First-principles data

SnSi$_3$C$_4$ (P3m1, no. 156), +3% isotropic strain within the (0001) plane / GFN1-xTB (tight binding) / strain energy: 30.32 meV/atom / mean in-plane stress σ$_∥$ (positive = tensile): 13.03 GPa
wurtzite AlN (P63mc), -1.5% biaxial strain in the (11-20) plane / GGA-PBE (remark: without LO-TO splitting) / maximum zone-center phonon frequency (no LO-TO splitting): 725 cm^-1; vs experiment: AlN (F-43m): highest zone-centre phonon = 646 cm⁻¹ (film, infrared spectroscopic ellipsometry)
Zr3TiO8 (I-42m), -1% biaxial strain in the (001) plane / GGA-PBE / strain energy: 3.385 meV/atom / mean in-plane stress σ$_∥$ (positive = tensile): -4.863 GPa
ZrS$_2$, freestanding sheet, biaxial in-plane strain ε = +2% / LDA / ionization energy: 6.64 eV
HfZrO4 (Pmmn), at 1.5 GPa / GGA-PBEsol / mean atomic volume: 10.9 Å3/atom
cubic perovskite RbMnF$_3$, +3% [110] uniaxial strain / CHGNet 0.3.0 (machine-learned potential) / strain energy: 2.568 meV/atom / uniaxial tensile stress (negative in compression): 1.690 GPa
SnSi$_3$ (Fmm2, no. 42), +0.75% isotropic strain within the (010) plane / PW91 (remark: doubtful: the gap is so narrow that the bands may be crossed or inverted) / theoretical E$_{gap}$: 0.10 eV
SnSSe (Cm), +0.8% biaxial strain in the (001) plane / HSE06@PBE / theoretical minimum direct energy gap: 1.636 eV